With PBE+D3(BJ), we obtain for As1 B3 In1 N3 [Pmm2] (remark: doubtful) a unit cell dimension b of 6.829 Å.

Calculations on Hg1 I2 N1 P1 [Amm2] with rev-vdW-DF2 (remark: doubtful) yield a unit cell dimension b of 11.15 Å.

With GGA-PBEsol, we obtain for an isolated sheet of Ge1 S1 (remark: doubtful) a unit cell dimension b of 4.015 Å.

With GGA-PBE, we obtain for a sheet of As4Se3S3 (-1% uniaxial strain along a shortest lattice vector) a unit cell dimension b of 11.75 Å, a mean nearest-neighbour (NN) spacing of 2.333 Å, a vertical height h between the lowest and highest atoms of 2.775 Å, a shortest bond length from As to its first coordination sphere of 2.278 Å, a longest As bond length in the first coordination shell of 2.458 Å and an in-plane strain perpendicular to the loading direction of 0.230 %.

With r²SCAN, we obtain for Ag1 P1 Se2 [C2/m] (remark: doubtful) a unit cell dimension b of 8.135 Å.

Calculations on As1 Na1 [P2₁2₁2₁] (under 2 GPa pressure) with GGA-PBEsol (remark: doubtful: the cell may not be fully relaxed) yield a unit cell dimension b of 6.027 Å and a unit cell dimension c of 10.21 Å.

With r²SCAN, we obtain for Pt7 Si8 Ti1 [Pm] a unit cell dimension b of 3.584 Å, a mass per unit volume of 11.21 g/cm³, a mean nearest-neighbour (NN) spacing of 2.434 Å and a conventional-cell β of 95.39 °.

Experimentally, F2 O1 Sn2 (C2/m) has a = 9.296, b = 8.076, c = 5.074 Å (diffraction structure determination, on the paper's own axes). Calculations on F2 O1 Sn2 [C2/m] (ε_biax = -0.8% in the (100) plane) with rev-vdW-DF2 yield a unit cell dimension b of 7.842 Å and a unit cell dimension c of 5.138 Å.

Calculations on Pd2 Pt1 Si4 Zr1 [Pm] (under 8 GPa pressure) with GGA-PBEsol yield a unit cell dimension b of 3.865 Å, a unit cell dimension c of 6.341 Å, a mass per unit volume of 8.752 g/cm³, a mean nearest-neighbour (NN) spacing of 2.446 Å and a mean distance between the Pd site and its first-shell neighbors of 2.604 Å.

Calculations on InPS2Te2 [C2] (-1% biaxial strain in the (001) plane) with PBE+D3(BJ) (remark: doubtful) yield a unit cell dimension b of 9.428 Å.

With GGA-PBE, we obtain for CsRbCl8 [Pc] (+1.5% biaxial strain in the (100) plane) a unit cell dimension b of 7.687 Å, a mass per unit volume of 2.422 g/cm³, a mean nearest-neighbour (NN) spacing of 2.488 Å and a strain perpendicular to the (100) plane of -2.078 %.

With GGA-PBEsol, we obtain for Cu7 In1 O4 [P2/m] (remark: doubtful) a unit cell dimension b of 5.709 Å.

With rev-vdW-DF2, we obtain for Ge4 S1 Se1 Te2 [Pm] (under 3 GPa pressure) a unit cell dimension b of 3.950 Å, a mass per unit volume of 5.860 g/cm³, a mean nearest-neighbour (NN) spacing of 2.608 Å, a shortest bond length from Te to its first coordination sphere of 2.741 Å and a relative volume change of -8.664 %.

Calculations on B7 N8 Sb1 [Amm2] with rev-vdW-DF2 (remark: doubtful) yield a unit cell dimension b of 13.11 Å.

Calculations on Ge1 O6 Si2 [C222] with GGA-PBEsol yield a unit cell dimension b of 9.031 Å, a unit cell dimension c of 5.657 Å and a mass per unit volume of 2.847 g/cm³.

Calculations on an isolated sheet of Ba1 O2 Sn1 with GGA-PBEsol (remark: doubtful) yield a unit cell dimension b of 11.53 Å and an average nearest-neighbor distance at the 4-coordinate Ba site of 2.503 Å.

With GGA-PBEsol, we obtain for As2 I2 Na3 Sb1 [Fmm2] (remark: doubtful) a unit cell dimension b of 12.87 Å.

As measured, Au1 F6 O2 (P-1) has a = 4.935, b = 4.98, c = 5.013 Å (single crystal, 151 K, single-crystal X-ray diffraction, on the paper's own axes). With r2SCAN+D3(BJ), we obtain for Au1 F6 O2 [P1̄] (remark: doubtful: two programs disagree under rev-vdW-DF2) a unit cell dimension b of 4.962 Å, a unit cell dimension c of 5.074 Å, a shortest bond length from O to its first coordination sphere of 1.165 Å and a longest O bond length in the first coordination shell of 1.165 Å.

With LDA, we obtain for SiCO4 [Cmmm] (remark: doubtful) a unit cell dimension b of 5.955 Å, a unit cell dimension c of 2.423 Å, a mean nearest-neighbour (NN) spacing of 1.622 Å, a shortest bond length from O to its first coordination sphere of 1.581 Å and a longest O bond length in the first coordination shell of 1.837 Å.

Calculations on Cl6 Li2 Na1 Rb1 [Pmm2] (under 3 GPa pressure) with GGA-PBEsol (remark: doubtful) yield a unit cell dimension b of 9.602 Å.

With GGA-PBEsol, we obtain for CuSbF4 [Cmmm] (at 6 GPa) (remark: doubtful) a unit cell dimension b of 6.590 Å, a unit cell dimension c of 3.681 Å, a shortest bond length from Cu to its first coordination sphere of 1.982 Å and a longest Cu bond length in the first coordination shell of 2.231 Å.

With rVV10, we obtain for As1 Ni1 Se3 [C2/m] (under 4.5 GPa pressure) a unit cell dimension b of 11.03 Å, a unit cell dimension c of 6.021 Å, a mass per unit volume of 6.024 g/cm³, a mean nearest-neighbour (NN) spacing of 2.454 Å and an average nearest-neighbor distance at the 5-coordinate As site of 2.692 Å.

Calculations on K1 La1 O6 Zr2 [Pmm2] with r²SCAN (remark: doubtful) yield a unit cell dimension b of 8.330 Å.

Calculations on Ag2 F12 Hf1 Mo1 [Cmmm] (under 6 GPa pressure) with rev-vdW-DF2 (remark: doubtful) yield a unit cell dimension b of 6.757 Å and a relative volume change of -16.19 %.

With rev-vdW-DF2, we obtain for Pd1 S1 Se1 [Pca2₁] (remark: doubtful) a unit cell dimension b of 7.382 Å.

With rev-vdW-DF2, we obtain for Ge3 Se4 Sn1 [Pm] a unit cell dimension b of 3.956 Å, a unit cell dimension c of 11.18 Å, a mass per unit volume of 5.519 g/cm³, a mean nearest-neighbour (NN) spacing of 2.615 Å, a conventional-cell β of 90.35 ° and a longest Sn bond length in the first coordination shell of 2.807 Å.

With PBE+D3(BJ), we obtain for S1 Se1 [P2] (remark: doubtful) a unit cell dimension b of 4.089 Å, a unit cell dimension c of 7.271 Å and a shortest bond length from S to its first coordination sphere of 2.089 Å.

Calculations on a sheet of GaNbTe2Se2 with GGA-PBE (remark: doubtful) yield a unit cell dimension b of 6.958 Å.

With GGA-PBE, we obtain for O1 Zn1 [Cmc2₁] (remark: doubtful) a unit cell dimension b of 5.694 Å and a unit cell dimension c of 5.304 Å.

With GGA-PBE, we obtain for O4 Si1 Sn1 [Cc] (remark: doubtful) a unit cell dimension b of 9.990 Å and a unit cell dimension c of 9.766 Å.

Calculations on Nb1 Se4 Ti1 [Pmn2₁] with r²SCAN (remark: doubtful: the cells may differ in a second way, such as a distortion that only some of them made, so their differences needn't come from the stated change) yield a unit cell dimension b of 13.01 Å and a unit cell dimension c of 5.810 Å.

With r²SCAN, we obtain for Fe1 I2 Ni1 P2 [Pm] (under 6 GPa pressure) a unit cell dimension b of 3.527 Å, a unit cell dimension c of 5.825 Å, a mass per unit volume of 6.584 g/cm³ and a mean nearest-neighbour (NN) spacing of 2.325 Å.